{"formula": "ordered PbSe0.5Te0.5", "sg": "R-3m", "case": "+1.5% (0001) biaxial strain", "xc": "r²SCAN", "cell volume per atom [Å³/atom]": 32.5}
{"formula": "Cs2SeF2Br2Cl2", "sg": "Fmmm", "xc": "r²SCAN", "cell volume per atom [Å³/atom]": 30.8}
{"formula": "SnPbSe4O12", "sg": "P-1", "xc": "SCAN+rVV10", "cell volume per atom [Å³/atom]": 15.0}
{"formula": "Cs2TeF4Br2", "sg": "I4/mmm", "xc": "r²SCAN", "cell volume per atom [Å³/atom]": 31.7}
{"formula": "aluminum niobium boride (AlNb2B6)", "sg": "P6/mmm", "xc": "r²SCAN", "cell volume per atom [Å³/atom]": 8.9}
{"formula": "zinc oxide (ZnO)", "case": "-2.25% (10-10) biaxial strain", "xc": "r2SCAN+D4", "cell volume per atom [Å³/atom]": 11.5, "observed": "unstrained ZnO (P63mc): volume 11.80 Å³/atom (diffraction)"}
{"formula": "ordered Sc0.25Al0.75N", "sg": "Amm2", "case": "-0.8% axial strain in the [010] direction", "xc": "PBEsol", "cell volume per atom [Å³/atom]": 11.4}
{"formula": "TiPdZnIn", "sg": "F-43m", "xc": "r2SCAN+D3(BJ)-ATM+SOC", "cell volume per atom [Å³/atom]": 16.2}
{"formula": "titanium arsenide (Ti2As)", "sg": "P4/nmm", "xc": "PBEsol", "cell volume per atom [Å³/atom]": 15.4}
{"formula": "CoPdAs", "sg": "F-43m", "xc": "r2SCAN+rVV10", "remark": "doubtful: a missing or small moment may come from starting with too little spin, or none", "cell volume per atom [Å³/atom]": 14.6}
{"formula": "Na2CuBi", "sg": "Cmcm", "xc": "SevenNet-0 (machine-learned potential)", "cell volume per atom [Å³/atom]": 26.0}
{"formula": "sodium vanadium telluride (NaVTe3)", "sg": "C222_1", "xc": "TM", "cell volume per atom [Å³/atom]": 28.3}
{"formula": "BaSrLuBiO6", "sg": "F-43m", "xc": "HSE06", "cell volume per atom [Å³/atom]": 15.2}
{"formula": "YSbO2F2", "sg": "P-4m2", "xc": "LDA", "cell volume per atom [Å³/atom]": 12.9}
{"formula": "TaNiCuAl intermetallic", "sg": "F-43m", "xc": "SCAN", "cell volume per atom [Å³/atom]": 13.2}
{"formula": "Ca6AgAuIn4 intermetallic", "sg": "I4/mmm", "xc": "r²SCAN", "cell volume per atom [Å³/atom]": 26.9}
{"formula": "MgLuPt2Al2 intermetallic", "sg": "P-3m1", "xc": "mBEEF", "cell volume per atom [Å³/atom]": 17.1}
{"formula": "ZrPtSSe3", "sg": "P3m1", "case": "+0.75% (0001) biaxial strain", "xc": "SCAN+rVV10", "cell volume per atom [Å³/atom]": 23.1}
{"formula": "InGa4P2As3", "sg": "R3m", "case": "external pressure of 2 GPa", "xc": "PET-OMAD-S (machine-learned potential)", "cell volume per atom [Å³/atom]": 22.1}
{"formula": "CaTi2Ir3 intermetallic", "sg": "P4/mmm", "xc": "HSE06", "cell volume per atom [Å³/atom]": 16.5}
{"formula": "Na2TlPSe4", "sg": "I-42m", "xc": "PET-OMat-S (machine-learned potential)", "cell volume per atom [Å³/atom]": 29.5}
{"formula": "Zr6Zn2AlIn3", "sg": "I4mm", "xc": "r²SCAN", "cell volume per atom [Å³/atom]": 20.3}
{"formula": "barium palladium arsenide (Ba3PdAs4)", "sg": "Immm", "xc": "PBEsol", "cell volume per atom [Å³/atom]": 29.4}
{"formula": "Sn4Si3C", "sg": "P3m1", "xc": "GFN1-xTB (tight binding)", "cell volume per atom [Å³/atom]": 23.4}